Formula, Symmetry, Case, Theory, Atomic volume [Å³/atom], experimental value
SrBaP2O6, "Cm, monoclinic", -, MACE-MPA-0 (machine-learned potential), 17.1, -
LuIn2BiTe4, P2/m, -, PET-OMat-S (machine-learned potential), 34.3, -
TiMnCo4, F-43m, -, LDA, 11.2, -
Ca2TiGeO6, I4/m, -, r2SCAN, 10.8, -
SnAu2U, "R-3m, rhombohedral", -, CHGNet 0.3.0 (machine-learned potential), 22.4, SnAu2U (Fm-3m): volume 21.10 Å³/atom (diffraction)
La3Te4, I-43d, +2% uniaxial strain along [110], MACE-MPA-0 (machine-learned potential), 32.8, unstrained La3Te4 (I-43d): volume 31.88 Å³/atom (diffraction)
HgZn4S3Se2, I-4m2, -, r2SCAN, 21.9, -
C24H12, P21/c, at 3 GPa, HSE06+D3(BJ), 8.2, C24H12 (P21/c) at ambient pressure: volume 9.92 Å³/atom (diffraction)
CO2, Pbcn, at 1.5 GPa, vdW-DF2, 13.3, "CO2 (Pa-3) at ambient pressure: volume 14.82 Å³/atom (150 K, diffraction)"
IrFeLaAsP, "C222, orthorhombic", -, PET-OMat-S (machine-learned potential), 18.1, -
Ca6SSe3Te2, C2/m, -, r2SCAN, 27.9, -
C10CdMn2O10, P-1, -, vdW-DF-C09, 13.8, -
BiNbO4, Cmc21, -2% uniaxial strain along [100], r2SCAN, 13.9, unstrained BiNbO4 (P-1): volume 13.55 Å³/atom (diffraction)
1T-PdSe2, P-3m1, started as C2/m, HSE06+D3(BJ), 18.5, PdSe2 (Pbca): volume 21.20 Å³/atom (diffraction)
C12H10P2Te2, P1, -, HSE06+D3, 14.0, -
PbCd2SnS4, Pmmm, -, optPBE-vdW, 23.8, -